First-principles data

crystal & space group & method & formation enthalpy [eV atom⁻¹] & experiment \\
\hline
CsHICl & Pbcm & r2SCAN+rVV10 & -1.22 & - \\
half-Heusler HfNiSn & F$\bar{4}$3m & r2SCAN+rVV10 & -0.70 & - \\
NdTaO4 & P21/c & PBEsol & -3.25 & - \\
PtInAl & P4/nmm & r²SCAN & -0.78 & - \\
LiZnIn & Pnma & r²SCAN & -0.20 & - \\
Ba$_3$Sc$_2$H$_2$O$_5$ & I4/mmm & r2SCAN+rVV10 & -2.74 & - \\
NbS$_3$-I & P$\bar{1}$ & r2SCAN+rVV10 & -0.95 & - \\
Rb2BaHg2F4 & Cmmm & r2SCAN+rVV10 & -2.50 & - \\
defect chalcopyrite ZnGa2Te4 & I-4 & r²SCAN & -0.47 & - \\
KB$_2$F$_7$ & C2 & r2SCAN+rVV10 & -3.14 & - \\
BaSrBe4N4 & I422 & r²SCAN & -1.17 & - \\
Cd(OH)2 & Cm & r2SCAN+D4 & -1.19 & Cd(OH)2 (hexagonal, P-3m1): formation enthalpy = -561 kJ/mol (298 K) \\
GaO(OH) & R3m & r²SCAN & -1.70 & GaO(OH) (Pnma): formation enthalpy = -705.1 kJ/mol (powder, from solubility measurements and heat-capacity entropy) \\
Ba2PtRhN2 & Pmmm & r²SCAN & -0.69 & - \\
Hg$_2$PI & I$\bar{4}$2d & r2SCAN+rVV10 & -0.12 & - \\
Ni$_2$RhH$_3$ & I4/mmm & r²SCAN & 0.02 & - \\
CuGa$_2$Si$_2$As$_5$ & C2 & HSE06 & -0.24 & - \\
Nb$_2$CSe$_2$ & R$\bar{3}$m & r2SCAN+rVV10 & -0.92 & - \\
InPo & Fm$\bar{3}$m & r2SCAN+rVV10 & -0.24 & - \\
NaBaP & P-62m & r2SCANh & -1.00 & - \\
Mg2CdMoO6 & R3 & r²SCAN & -2.29 & - \\
Mg$_2$Ti$_3$O$_8$ & C2/m & r²SCAN & -3.20 & - \\
Mg$_2$PdSi$_2$ & I4$_1$/amd & PBEsol & -0.32 & - \\
BaPtS2 & Cmcm & r2SCAN+rVV10 & -1.41 & - \\
Ba$_2$Ru$_2$B$_2$H & P$\bar{4}$m2 & PBEsol & -0.28 & - \\
LiCuF$_4$ & I4/mcm & r²SCAN & -2.10 & - \\
SrSb$_2$O$_6$ & R32 & HSE06 & -1.71 & - \\
GaAlSiO$_4$ & P6$_3$ & r2SCAN+rVV10 & -2.58 & - \\
KTa$_3$O$_5$F$_6$ & P$\bar{6}$ & r²SCAN & -3.31 & - \\
Ga2AlSe3Br2 & P-3m1 & r2SCAN+D4 & -0.89 & - \\
PdAu$_2$ & I4/mmm & r²SCAN & -0.09 & - \\
AcPtBi & P6$_3$mc & r²SCAN & -1.07 & - \\